Simulation summary

At the DFT-r2SCAN level, La$_4$Os$_6$O$_{19}$ (I23, #197) shows a maximum on-site magnetic moment of 0.63 Bohr magnetons, a spontaneous magnetization of 0.06 T, a magnitude of the spin polarisation of the Fermi-level density of states of 94 % and a magnetic energy difference ΔE = E$_{other}$ − E$_{FM}$ (lowest-energy other order) of -29 meV per magnetic atom.
At the DFT-r2SCAN level, UHfNb$_2$C$_4$ (R3m, #160) (remark: the magnetic order is undecided) shows a maximum on-site magnetic moment of 1.16 Bohr magnetons, a spontaneous magnetization of 0.17 T, a magnitude of the spin polarisation of the Fermi-level density of states of 28 % and a magnetic energy difference ΔE = E$_{other}$ − E$_{FM}$ (lowest-energy other order) of 3 meV per magnetic atom.
According to r²SCAN+rVV10, Sc$_5$Te$_4$ (I4/m, #87) (remark: the magnetic order is undecided) has a maximum on-site magnetic moment of 0.63 Bohr magnetons, a spontaneous magnetization of 0.21 T, a magnitude of the spin polarisation of the Fermi-level density of states of 29 % and a magnetic energy difference ΔE = E$_{other}$ − E$_{FM}$ (lowest-energy other order) of 4 meV per magnetic atom.
At the DFT-r2SCAN level, perovskite YbMnO$_3$ (remark: the magnetic order is undecided) shows a maximum on-site magnetic moment of 3.16 Bohr magnetons, a spontaneous magnetization of 0.65 T and a magnetic energy difference ΔE = E$_{other}$ − E$_{FM}$ (lowest-energy other order) of -8 meV per magnetic atom. Measurements on YbMnO3 (hexagonal, P63cm) find an ordered moment of 3.23 μB (for Mn, 1.5 K, neutron powder diffraction).
At the DFT-r2SCAN level, Fe-langasite Sr$_3$Fe$_3$TaSi$_2$O$_{14}$ (remark: the magnetic order is undecided) shows a maximum on-site magnetic moment of 3.72 Bohr magnetons, a spontaneous magnetization of 0.19 T and a magnetic energy difference ΔE = E$_{other}$ − E$_{FM}$ (lowest-energy other order) of -32 meV per magnetic atom.
At the DFT-r2SCAN level, Ti$_5$Ni$_2$Zn$_4$ (I4/mmm, #139) (remark: the magnetic order is undecided) shows a maximum on-site magnetic moment of 0.72 Bohr magnetons, a spontaneous magnetization of 0.06 T, a magnitude of the spin polarisation of the Fermi-level density of states of 3 % and a magnetic energy difference ΔE = E$_{other}$ − E$_{FM}$ (lowest-energy other order) of -2 meV per magnetic atom.
According to DFT-r2SCAN, Mn$_2$O$_3$ (Ia$\bar{3}$, #206) (remark: the magnetic order is undecided) has a maximum on-site magnetic moment of 3.38 Bohr magnetons, a spontaneous magnetization of 1.79 T, a magnitude of the spin polarisation of the Fermi-level density of states of 100 % and a magnetic energy difference ΔE = E$_{other}$ − E$_{FM}$ (lowest-energy other order) of 3.3 meV per magnetic atom. When Mn2O3 (Pbca) is measured, the ordered moment is 3.3 μB (for Mn, 2 K, neutron powder diffraction).
According to DFT-r2SCAN, VCoPt$_2$ (P4/mmm, #123) has a maximum on-site magnetic moment of 1.85 Bohr magnetons, a spontaneous magnetization of 0.02 T, a magnitude of the spin polarisation of the Fermi-level density of states of 79 % and a magnetic energy difference ΔE = E$_{other}$ − E$_{FM}$ (lowest-energy other order) of -124 meV per magnetic atom.
At the DFT-r2SCAN level, CrMn$_6$Ge$_6$ (P6/mmm, #191) shows a maximum on-site magnetic moment of 3.68 Bohr magnetons, a spontaneous magnetization of 0.63 T, a magnitude of the spin polarisation of the Fermi-level density of states of 36 % and a magnetic energy difference ΔE = E$_{other}$ − E$_{FM}$ (lowest-energy other order) of -38 meV per magnetic atom.
At the DFT-r2SCAN level, gamma′-Ni3Al (Pm-3m) shows a maximum on-site magnetic moment of 0.36 Bohr magnetons, a spontaneous magnetization of 0.24 T, a magnitude of the spin polarisation of the Fermi-level density of states of 60 % and a magnetic energy difference ΔE = E$_{other}$ − E$_{FM}$ (lowest-energy other order) of 27 meV per magnetic atom. As measured, Ni3Al (Pm-3m) has an ordered moment of 0.075 μB (cubic Cu3Au type (L1_2), for Ni, magnetisation) and a saturation moment per atom of 0.0575 μB (L12).
According to DFT-r2SCAN, Ti$_2$CrRh (P4/mmm, #123) (remark: the magnetic order is undecided) has a maximum on-site magnetic moment of 1.62 Bohr magnetons, a spontaneous magnetization of 0.17 T, a magnitude of the spin polarisation of the Fermi-level density of states of 59 % and a magnetic energy difference ΔE = E$_{other}$ − E$_{FM}$ (lowest-energy other order) of 0.0 meV per magnetic atom.
According to DFT-r2SCAN, NiTaO$_4$ (I4$_1$md, #109) has a maximum on-site magnetic moment of 0.97 Bohr magnetons, a spontaneous magnetization of 0.18 T and a magnetic energy difference ΔE = E$_{other}$ − E$_{FM}$ (lowest-energy other order) of 28 meV per magnetic atom.
At the DFT-r2SCAN level, Ho$_5$In$_2$Te$_2$ (Cmce, #64) (remark: 4f moments left out) shows a maximum on-site magnetic moment of 0.32 Bohr magnetons, a spontaneous magnetization of 0.14 T, a magnitude of the spin polarisation of the Fermi-level density of states of 70 % and a magnetic energy difference ΔE = E$_{other}$ − E$_{FM}$ (lowest-energy other order) of 13 meV per magnetic atom.
At the DFT-r2SCAN level, Zn$_{15}$NbO$_{16}$ (Cm, #8) shows a maximum on-site magnetic moment of 0.89 Bohr magnetons, a spontaneous magnetization of 0.00 T and a magnitude of the spin polarisation of the Fermi-level density of states of 0.00 %.
At the DFT-r2SCAN level, Y$_3$CoAl$_3$ (C2/m, #12) shows a maximum on-site magnetic moment of 1.22 Bohr magnetons, a spontaneous magnetization of 0.00 T, a magnitude of the spin polarisation of the Fermi-level density of states of 0.00 % and a magnetic energy difference ΔE = E$_{other}$ − E$_{FM}$ (lowest-energy other order) of -13 meV per magnetic atom.
According to r²SCAN+U, ZrTi$_7$V$_{16}$O$_{32}$ (I$\bar{4}$2m, #121) has a maximum on-site magnetic moment of 2.14 Bohr magnetons, a spontaneous magnetization of 0.00 T and a magnetic energy difference ΔE = E$_{other}$ − E$_{FM}$ (lowest-energy other order) of -207 meV per magnetic atom.